- SSeZn2 (P-4m2), +2.4% biaxial strain in the (110) plane, other dimensions held: revPBE+D3 calculated smallest direct gap 1.735 eV
- Mg2Zn2STe3 (Pm), +1.6% biaxial strain in the (001) plane: DFT (r2SCAN) calculated smallest direct gap 1.065 eV
- Cd4HgTe5 (Imm2), +1% uniaxial strain along [100]: DFT-PBEsol calculated smallest direct gap 0.293 eV; vs expt.: unstrained Cd4HgTe5 (alloy, F-43m): band gap = 1.05 eV (300 K, optical transmission)
- Na6AsPO8 (P23): DFT (r2SCAN) calculated smallest direct gap 4.149 eV
- cubic PbHfO3 (Pm-3m), started as Pm-3m: DFT (LDA) calculated smallest direct gap 2.378 eV; vs expt.: PbHfO3 (perovskite, Pbam): band gap = 3.4 eV (optical measurement)
- PtO (P42/mmc): hybrid DFT (HSE06) calculated smallest direct gap 0.947 eV
- OTeZr (F-43m): DFT-PBEsol calculated smallest direct gap 0.882 eV
- rutile HfO2 (P42/mnm): PW91 calculated smallest direct gap 3.790 eV; vs expt.: HfO2 (phase not stated): smallest direct gap = 5.9 eV
- rutile F2Mg: DFT (LDA) calculated smallest direct gap 6.390 eV; vs expt.: band gap = 12.4 eV (reflectance)
- GeO8Ti3 (P312), -4.5% uniaxial strain along [0001], other dimensions held: DFT (LDA) calculated smallest direct gap 3.633 eV
- O6Si2Ti (C222), +3% biaxial strain in the (001) plane: DFT (LDA) calculated smallest direct gap 4.200 eV
- As3Ga5P2 (Imm2), -2% uniaxial strain along [010]: GLLB-SC calculated smallest direct gap 1.723 eV; vs expt.: unstrained GaAs0.6P0.4 (alloy, F-43m): band gap = 1.91 eV (300 K)
- GeSiO4 (P21), at 6 GPa: HSE06@PBE calculated smallest direct gap 6.077 eV
- AlB2N2As (Cm): DFT (LDA) calculated smallest direct gap 1.266 eV
- LiNa3S4Zn2 (Imm2), +2.4% uniaxial strain along [100]: HSE06@PBE calculated smallest direct gap 2.554 eV
- Rb2TaNbO6 (Fm-3m), on the lattice of K2TaNbO6: PBE0 calculated smallest direct gap 3.826 eV